DFT results

| Formula | Symmetry | Case | Method | Remark | Result | experimental value |
|---|---|---|---|---|---|---|
| CaAu | Pnma | (001) surface | r2SCAN | - | surface energy 0.75 J/m2 | - |
| PdSi9 | R-3m | (0001) surface | RPBE | - | ΔE_O (RPBE) -0.48 eV; RPBE adsorption energy of OH -1.45 eV; RPBE ΔΔE_ads (O − OH) 0.97 eV | - |
| ZnS | R3m | neutral Zn vacancy | r2SCAN | - | vacancy-induced change in total magnetic moment 1.46 μ_B | - |
| Cd2RuCl6 | Pnnm | (101) surface | r²SCAN+rVV10 | - | surface energy 0.44 J/m2 | - |
| NiCu2Zn | P4/mmm, #123 | - | r2SCAN | - | V/N 11.5 A^3/atom | volume = 12.01 Å³/atom (diffraction) |
| NiAlO2 | R-3m, #166 | (01-12) face, nonmagnetic calculation | LDA | - | surface energy 1.34 J/m2 | - |
| MgBe4Se2S3 | C2 | - | HSE06 | - | hole Fermi surface complexity factor (HSE06) 1.0; minimum effective mass of holes over all directions at the HSE06 level 0.63 mₑ; HSE06-calculated hole mass mh along the highest-mass direction 1.29 mₑ; min[E_VB1(k) − E_VB2(k)] for the top two valence bands near the VBM (HSE06) 0.05 eV; assured Nv*K* for holes (HSE06) 1.0; assured m*_DOS,h (HSE06) 0.88 mₑ | - |
| Fe2MnSi | P4_2/mmc, #131 | (001) face | r2SCAN | - | surface energy 1.74 J/m2 | - |
| BaNbCN | Cmce, #64 | - | r2SCAN | - | theoretical energy gap 0.57 eV | - |
| BeAl2C2 | P-4m2, #115 | - | r2SCAN | - | bulk modulus B0 169 GPa | - |
| La4Ru15SbAs45Te3 | R3, #146 | - | r2SCAN | - | net spin moment 0.00 μ_B/atom | - |
| BeCdPo2 | I-42d, #122 | - | r²SCAN+rVV10 | - | D_calc 7.32 g/cc; E_compound − E_competing phases 13 meV atom⁻¹; energy of cohesion 2.72 eV/atom | - |
| GeOsS | P2_1/c, #14 | - | r²SCAN+rVV10 | - | D_calc 10.23 g/cc; E_compound − E_competing phases 81 meV atom⁻¹; energy of cohesion 5.49 eV/atom | - |
| Bi7AsO12 | Pm, #6 | - | r2SCAN | - | net spin moment 0.00 μ_B/atom | - |
| Fe7Rh6 | R-3, #148 | - | r2SCAN | the magnetic order is undecided | largest atom-resolved magnetic moment 3.43 μ_B; magnetization 1.97 T; absolute value of the spin polarization at EF 79 % | - |
| Ca33Mn4GeO38 | R3, #146 | - | r²SCANh | - | V/N 13.4 A^3/atom | - |
| MgMnAl2 | P4/nmm, #129 | - | r2SCAN | - | E_f -0.13 eV/atom | - |
| Li2HgSiO4 | Pmn2_1, #31 | - | r2SCAN | - | D_calc 5.70 g/cc; E_compound − E_competing phases 13 meV atom⁻¹; energy of cohesion 4.59 eV/atom | - |
| Sc2CoAl3 | P6_3/mmc, #194 | - | r2SCAN | - | theoretical energy gap 0.00 eV | - |
| Nb10ZnAl4 | P2/m, #10 | (21-3) face | r2SCAN | - | vacuum work function 3.97 eV | - |
| Ba4Sr4Y4Al3SiO17N2F | Cm, #8 | - | r2SCAN | - | bulk modulus B0 112 GPa | - |
| H-type lanthanum disilicate | - | - | r2SCAN | - | D_calc 5.09 g/cc; E_compound − E_competing phases -45 meV atom⁻¹; energy of cohesion 6.86 eV/atom | La2Si2O7 (type G (pseudo-orthorhombic, P21/n), P21/c): density = 4.71 g/cm³ (powder, X-ray density) |
| LiAgF4 | Cmc21 | - | HSE06 | - | theoretical lowest direct bandgap 3.65 eV; theoretical Eg^SOC 3.48 eV | - |
| GeSi3 | R-3m, #166 | - | r²SCAN+rVV10 | - | G 66 GPa; Young modulus 159 GPa | - |
| Hf8N | P2/m, #10 | face: (0 0 1) | r2SCAN | - | area fraction of {001} facets in the Wulff shape 15 % | - |
| Zr3Ru12AlC4 | P4/mmm | (100) surface | RPBE | - | ΔE_N (RPBE) -1.13 eV | - |
| Ba4Be3SiO6N2 | C2/m | - | an optimally tuned hybrid (PBE-based) | - | tuned short-range exact-exchange admixture 23.3 %; spread of the Wannier function used for tuning 2.20 Å² | - |
| PtCuAl4 | P4/mmm, #123 | - | r2SCAN | - | D_calc 6.17 g/cc; E_compound − E_competing phases 4 meV atom⁻¹; energy of cohesion 4.58 eV/atom; N(EF) 0.33 per eV per atom | - |
| scandium(III) selenide | Fddd, #70 | - | an optimally tuned hybrid (PBE-based) | - | tuned short-range exact-exchange admixture 34.1 %; spread of the Wannier function used for tuning 2.53 Å² | - |
| Sr2CaSbBO3 | P63/m | - | r2SCAN | - | net spin moment 0.00 μ_B/atom | - |
| MoHgB | Imma, #74 | - | r2SCAN | - | theoretical energy gap 0.00 eV | - |
| GaHf2TaO8 | Imm2, #44 | - | r2SCAN | - | E_f -3.19 eV/atom | - |